We ran GGA-PBE on the (110) surface of W [Im-3m] (4.5 Å film) and found that its work function φ is 4.67 eV. Experimentally, it has a work function of 5.25 eV (bcc, (110) face, thermionic emission).
We ran LDA on a (001)-oriented film of NiS (thickness ≈ 14 Å, Te substituted for the outermost S) and found that its work function φ is 4.15 eV.
We ran r²SCAN on alpha-WSi2(001) surface (film 15.6 angstroms in thickness) and found that its work function φ is 4.59 eV. In the lab, WSi2 (I4/mmm) shows a work function of 4.7 eV (300 K).
We ran GGA-PBE on an ultrathin sheet of TiMoTe3Se and found that its work function φ is 4.78 eV.
We ran WC on the (110) surface of AuAlGa [F-43m] (6.4 Å film) and found that its work function φ is 4.54 eV.
When HfZrTiN3(010) surface [Imm2, #44] (film 6.7 angstroms in thickness) is calculated with GGA-PBE, the work function φ is 2.48 eV.
We ran GGA-PBEsol on a (110)-oriented film of TiAu (thickness ≈ 7 Å, Cu substituted for the outermost Au) and found that its work function φ is 3.88 eV.
We ran r²SCAN on ordered Si1.5Sn0.5C(11-20) surface [P3m1, #156] (film 7.0 angstroms in thickness) and found that its work function φ is 4.43 eV.
We ran GGA-PBE on a (110)-oriented film of AuMg (thickness ≈ 9 Å, Ag substituted for the outermost Au) and found that its work function φ is 3.77 eV.
When GeP3(10-11) surface [R-3m, #166] (film 10.3 angstroms in thickness) is calculated with GGA-PBEsol, the work function φ is 4.48 eV.
When CaPd2P2(100) surface [I4/mmm, #139] (film 8.2 angstroms in thickness) is calculated with GGA-PBEsol, the work function φ is 4.13 eV.
When Co2InSb(100) surface [C2/m, #12] (film 18.1 angstroms in thickness) is calculated with GGA-PBE, the work function φ is 3.99 eV.
When ThCr2Si2-type LaPd2As2(100) surface (film 6.5 angstroms in thickness) is calculated with r²SCAN, the work function φ is 3.92 eV.
We ran LDA on bcc Ta(110) surface (film 9.4 angstroms in thickness) and found that its work function φ is 4.97 eV. When it is measured, the work function is 4.8 eV (bcc, single crystal, (110) face, thermionic emission).
When Al3Ag(111) surface [Pm-3m, #221] (film 4.7 angstroms in thickness) is calculated with RPBE+D3, the work function φ is 4.14 eV.
When FePtSi4(11-20) surface [R-3m, #166] (film 5.7 angstroms in thickness) is calculated with GGA-PBE (remark: doubtful), the work function φ is 4.82 eV.